formula, space group, case, method, volume [Å³/atom], measured
NbWS4, P-6m2, "biaxial ε_∥ = +2%, (0001) plane", GFN1-xTB (tight binding), 17.4, -
orthorhombic tridymite (silica), C2221, -1% strain applied along the [010] axis, non-SCC DFTB (tight binding), 13.9, unstrained SiO2 (C2221): volume = 15.08 Å³/atom (diffraction)
Mg2ScV, Pmmm, "AFM, alternating (010) planes", GGA-PBE, 20.6, -
simple cubic bismuth, -, at 0.5 gigapascals, RPBE, 36.0, Bi (R-3m) at ambient pressure: volume = 35.38 Å³/atom (diffraction)
Sc3InN4, C2/m, -, GGA-PBEsol, 11.5, -
Mo4Al2CN, P-3m1, -, GGA-PBEsol, 12.9, -
CdMg, Pm-3m, -, GGA-PBE, 21.6, CdMg (Pmma): volume = 21.31 Å³/atom (diffraction)
silicon carbide, R3m, -, GGA-PBEsol, 10.6, SiC (P3m1): volume = 10.35 Å³/atom (diffraction)
CoNiGeSi, P21, "biaxial ε_∥ = -1%, (100) plane", GGA-PBEsol, 11.4, -
Ga2PSb, P-4m2, "biaxial ε_∥ = +1.5%, (001) plane", PET-MAD-S 1.6 (machine-learned potential), 24.7, -
KC, Immm, -, PBE+D3, 26.0, KC (C2/m): volume = 32.07 Å³/atom (diffraction)
SnGe3, P63mc, -1.5% strain applied along the [0001] axis, r2SCAN meta-GGA, 25.5, -
TaMoRuCo, Pmmm, -, GGA-PBE, 14.4, -
GaAl3O6, R3, "biaxial ε_∥ = +1.5%, (0001) plane", DFT-LDA, 8.8, -
CoAg3, P-6m2, "biaxial ε_∥ = +1%, (0001) plane", GGA-PBE, 16.4, -
B8 beryllium selenide, -, -, GFN1-xTB (tight binding), 15.1, -
Ni2SiAl, P4/mmm, -, MACE-MPA-0 (machine-learned potential), 11.5, -
ZrNb3N4, R-3m, -, GGA-PBE, 11.1, -
La2Ag4ZnAl, R-3m, -, PET-OMAD-S (machine-learned potential), 21.7, -
L12 TaCo3, Pm-3m, -, GGA-PBEsol, 11.5, volume = 12.36 Å³/atom (diffraction)
YScInN3, Imm2, -, PET-OMAD-S (machine-learned potential), 12.7, -
Ti2AlN, P63/mmc, +1% biaxial strain in the (10-10) plane, SevenNet-0 (machine-learned potential), 13.4, -
ScAlB2N4, Pm, -, GGA-PBE, 9.8, -
Cu2InGaO4, P-3m1, +0.8% biaxial strain in the (10-10) plane, PET-OMat-S (machine-learned potential), 12.9, -